compound	space group	method	theoretical band gap E$_g$ [eV]	experimental value
orthorhombic AlY$_2$Se	No. 63	DFT (r2SCAN)	0.00	-
triclinic Ti$_2$SrF$_{11}$	No. 2	hybrid DFT (HSE06)	3.51	-
cubic PtCs$_2$I$_6$	No. 225	hybrid DFT (HSE06)	1.15	optical gap 1.3 eV (powder, UV-vis-NIR with integrating sphere)
orthorhombic Cr$_2$ScS$_4$	No. 74	hybrid DFT (HSE06)	0.00	-